Simulation summary

With PBE, we obtain for ordered Ge$_{0.5}$Sn$_{2.5}$N$_{4}$ [Pm] (+3% biaxial strain in the (001) plane) a theoretical band gap of 0.00 eV.

With LDA, we obtain for bcc Fe [Im-3m] a volume of 10.4 Å³/atom. Measurements on it find a volume of 11.64 Å³/atom (10 K, diffraction).

With PBE, we obtain for AlCu$_{3}$Ni$_{2}$ [Pm] (-1.2% biaxial strain in the (001) plane) a volume of 11.8 Å³/atom.

With r2SCAN, we obtain for CaCuP [P63/mmc] (+3% uniaxial strain along [0001], other dimensions held) a lowest optical phonon at the zone centre (negative if imaginary) of 93.59 cm⁻¹.

Calculations on ordered PbS$_{0.6}$Te$_{0.4}$ [I4/mmm] (+1.5% biaxial strain in the (110) plane) with LAK yield a volume of 32.9 Å³/atom.

With r2SCAN+D3(BJ), we obtain for Mg$_{2}$Pb (magnesium plumbide) [Fm-3m] a volume of 26.0 Å³/atom. Experimentally, it has a volume of 26.62 Å³/atom (diffraction).

Calculations on BiSc$_{3}$O$_{6}$ [R-3] (R3 order with 12% unlike pairs) with PBE (remark: doubtful: it includes the strain energy of another functional's geometry) yield an energy of formation of -2.86 eV/atom.

With PBEsol, we obtain for PbSnSTe [R3m] a volume of 28.2 Å³/atom.

With PW91, we obtain for ordered TaGe$_{0.5}$Si$_{1.5}$ [Amm2] a volume of 15.2 Å³/atom.

With revPBE, we obtain for Ru$_{7}$Nb$_{2}$Ta$_{5}$ [P4/mmm] (+4.5% biaxial strain in the (001) plane) a density of states within about 0.4 eV of the Fermi level of 1.145 states/eV per atom.

With PBE, we obtain for orthorhombic Ho<sub>3</sub>CoGa<sub>3</sub> [Pnma, orthorhombic] a volume of 20.8 Å³/atom.

Calculations on NiHfSi$_{4}$ [R-3m] with MACE-MPA-0 (machine-learned potential) yield a volume of 15.5 Å³/atom.

Calculations on Cu$_{5}$Ni$_{4}$Co [P-6m2] with EAM (force field) yield a bulk modulus of 129 GPa.

Calculations on CsCNTe [Pnma] with PBE+D3(BJ) yield a hole mass (harmonic mean over directions) of 1.603 m_e.

With PBE, we obtain for WTaO$_{4}$ [Cmmm] (remark: without LO-TO splitting) a top optical phonon of 684 cm-1.

Calculations on Al$_{2}$PN [P-4m2] (at 2 GPa) with PBEsol yield a volume of 14.5 Å³/atom.

Calculations on SnNiAg [I4/mmm] with r2SCAN yield a density of states within about 0.2 eV of the Fermi level of 0.389 states/eV per atom.

With PBE, we obtain for Al$_{2}$GaInP$_{4}$ [P-42m] (-1.2% uniaxial strain along [001]) a mean transverse strain of 0.390 %.

With PBE, we obtain for a 2D slab of Sn$_{2}$HfTe$_{3}$S$_{2}$Se (-1% biaxial strain in its plane) a density of states within about 0.2 eV of the Fermi level of 0.212 states/eV per atom, an energy relative to the unstrained cell of 1.851 meV/atom and a mean in-plane stress, positive in tension of -0.691 N/m.

Calculations on scheelite-type zirconium germanate with WC (remark: doubtful: it includes the strain energy of another functional's geometry) yield an energy of formation of -2.76 eV/atom.

With PET-OMAD-S (machine-learned potential), we obtain for ZrCu$_{2}$N$_{2}$ [P-3m1] a bulk modulus of 178 GPa.

With PET-MAD-S 1.6 (machine-learned potential), we obtain for Ti$_{2}$P$_{4}$Te [P-6m2] (remark: without LO-TO splitting) a top optical phonon of 475 cm-1.

Calculations on Ca2 O6 S1 Se1 [Pmn2<sub>1</sub>, #31] (+2.4% biaxial strain in the (001) plane) with PBE yield a lattice constant a of 8.653 Å, a lattice constant b of 6.815 Å, a lattice constant c of 5.064 Å, a density of 3.194 g/cm³, a mean distance to the nearest neighbour of 1.786 Å and a shortest distance from Se to its first shell of neighbours of 1.720 Å.

With PBE, we obtain for Ti$_{2}$PbBaO$_{6}$ [Imm2] a volume of 13.3 Å³/atom.